gamma''-NbNi$_3$ (I4/mmm), biaxially strained by -1.5% in the (001) plane; DFT (PBEsol); atomic volume: 11.7 Å³ per atom [experiment: unstrained NbNi3 (I4/mmm): volume 12.14 Å³/atom (diffraction)]
PbV (P2$_1$3); hybrid DFT (HSE06); atomic volume: 18.8 Å³ per atom
PbHf5C3Ge3 (P3m1); PET-MAD-S 1.6 (machine-learned potential); atomic volume: 20.4 Å³ per atom
LaPbRuSi (P2$_1$/m), uniaxially strained by +1% along [010]; DFT (r2SCAN); atomic volume: 22.5 Å³ per atom
CoCsS$_2$ (Immm), biaxially strained by -1.5% in the (100) plane; DFT (PBEsol); atomic volume: 25.1 Å³ per atom
C$_{16}$H$_4$I$_4$N$_4$ (P-1); PET-OMAD-S+D3(BJ) (machine-learned potential); atomic volume: 13.9 Å³ per atom
CoH$_6$K$_2$Mg (P-3m1), pressurized to 2.5 GPa; DFT (r2SCAN); atomic volume: 12.6 Å³ per atom
perovskite MnO$_3$Ti; DFT (PBEsol) (remark: not the ground state); atomic volume: 10.1 Å³ per atom [experiment: MnO3Ti (R-3): volume 10.89 Å³/atom (diffraction)]
Ag$_3$Br$_6$ClI$_2$ (C2/m); SOGGA; atomic volume: 28.4 Å³ per atom
AuSr$_2$Zn (P2$_1$/m), biaxially strained by +1.5% in the (001) plane; DFT (PBEsol); atomic volume: 29.5 Å³ per atom
SnTi$_3$ (Pm-3m), biaxially strained by +1.6% in the (001) plane; r2SCAN+SOC; atomic volume: 18.0 Å³ per atom
BN$_2$Sc (C2/m), uniaxially strained by +2% along [100]; PET-OMat-S (machine-learned potential); atomic volume: 9.4 Å³ per atom
NpSe (Pm-3m); PBEsol+D3(BJ); atomic volume: 19.8 Å³ per atom
IrLaSi$_2$ (Cmcm); DFT (r2SCAN); atomic volume: 19.5 Å³ per atom
GeI$_3$ (R-3), pressurized to 4 GPa; r2SCAN+D3(BJ); atomic volume: 33.9 Å³ per atom
Pt$_5$Sc$_4$Y (P4/mmm); DFT (PBEsol); atomic volume: 18.0 Å³ per atom
NbSbTi (P4/nmm); hybrid DFT (HSE06); atomic volume: 18.3 Å³ per atom
LaMgNi$_2$Sb$_2$ (P-3m1); PET-OMat-S (machine-learned potential); atomic volume: 20.3 Å³ per atom
COS (R3m), pressurized to 4.5 GPa; r2SCAN+D3(BJ); atomic volume: 15.9 Å³ per atom
Hg4S3Se (P-4m2); DFT (r2SCAN); atomic volume: 27.1 Å³ per atom
AlBNa$_2$O$_4$ (I-4); DFT (LDA); atomic volume: 10.0 Å³ per atom
BMg$_3$N$_3$ (P4/mmm), biaxially strained by -2% in the (001) plane; DFT (LDA); atomic volume: 10.0 Å³ per atom [experiment: unstrained BMg3N3 (P63/mmc): volume 12.46 Å³/atom (diffraction)]
Au$_2$HgS$_3$SeSi (Cm); DFT (r2SCAN); atomic volume: 23.9 Å³ per atom
BaFe$_4$O$_7$ (P6$_3$/m), uniaxially strained by +2.25% along [1-100]; hybrid DFT (HSE06) (remark: not the ground state); atomic volume: 13.5 Å³ per atom [experiment: unstrained BaFe4O7 (P63/m): volume 13.27 Å³/atom (diffraction)]
BiFTe (P3m1); PBEsol+D3(BJ) (remark: doubtful: it relaxed to a cell whose proportions differ from the given one's by over 8%); atomic volume: 22.6 Å³ per atom
NpCo2Si2 (I4/mmm); SevenNet-l3i5 (machine-learned potential) (remark: not the ground state); atomic volume: 14.2 Å³ per atom
stannite Cu2HgGeS4 (I-42m), +2% biaxial strain in the (100) plane; DFT (LDA); atomic volume: 19.1 Å³ per atom [experiment: unstrained Cu2HgGeS4 (I-42m): volume 19.84 Å³/atom (diffraction)]
MnTe$_4$Ti (C2/m); r2SCAN+rVV10; atomic volume: 27.2 Å³ per atom
CoPtSi (P6$_3$/mmc); MACE-MPA-0 (machine-learned potential); atomic volume: 12.7 Å³ per atom
Cr$_9$W$_4$ (R-3m), biaxially strained by -0.8% in the (0001) plane; MACE-MPA-0 (machine-learned potential); atomic volume: 13.0 Å³ per atom
VCo3 (Pm-3m); DFT (PBEsol); atomic volume: 10.4 Å³ per atom [experiment: VCo3 (P6/mmm): volume 11.21 Å³/atom (diffraction)]
Ge$_2$MnVZr$_2$ (P-4m2); DFT (LDA); atomic volume: 15.6 Å³ per atom